First-principles data

crystal  space group  experimental value  method  volume [Å^3/atom]
EuHfN2  Fd-3m, cubic  -  DFT (r2SCAN)  13.6
BaPtGe3  I4mm, tetragonal  volume 21.31 Å³/atom (293 K, diffraction)  DFT (PBE)  22.1
Cu2Ti2O5  C2/m, monoclinic  -  hybrid DFT (HSE06)  11.9
Pb2AlSbO6  Fm-3m  -  DFT (r2SCAN)  12.0